Calculated properties

Formula & Symmetry & Theory & Atomic volume [Å³ per atom] & experiment \\
\hline
YFe2SiC & Cmcm & r²SCAN & 13.6 & - \\
TiV6Ge & Pm-3 & r²SCAN & 13.7 & - \\
Sc2Cu3Al5 & Cmc2_1 & r²SCAN & 15.8 & - \\
tetradymite-type Sb2Te2Se & R-3m & rev-vdW-DF2 & 31.0 & volume = 30.32 Å³/atom (302 K, diffraction) \\
lithium hexafluoroplumbate & P-31m & PBE0 & 11.5 & - \\
HfZr2Se6 & P-3m1 & rev-vdW-DF2 & 25.1 & - \\
zirconium trisulfide & P2_1/m & r²SCAN+rVV10 & 20.9 & - \\
Bi2FeGaO6 & R3 & r²SCAN+U & 12.4 & - \\